At the MACE-MPA-0 (machine-learned potential) level, Pb2SnHfO6 (P4mm) shows a volume of 14 Å³/atom.

At the r²SCAN+D3(BJ) level, ZrSSe (C2/m) shows a volume of 24 Å³/atom.

At the PBE level, GaYO3 (R-3c) shows a volume of 11 Å³/atom.

At the PET-OMat-S (machine-learned potential) level, PtNiGeSi (Pmm2) shows a volume of 14 Å³/atom.

At the PET-OMAD-S (machine-learned potential) level, CsKPdBr4 (Pmmm) shows a volume of 37 Å³/atom.

At the PET-OMat-S (machine-learned potential) level, Ni3Sb4 (C2/m) shows a volume of 19 Å³/atom.

According to PBE, quartz-type GeO2 has a volume of 14 Å³/atom. Experimentally, GeO2 (P3221) has a volume of 13.53 Å³/atom (diffraction).

According to r²SCAN, Ni3PdPt2Si3 (Amm2) has a volume of 13 Å³/atom.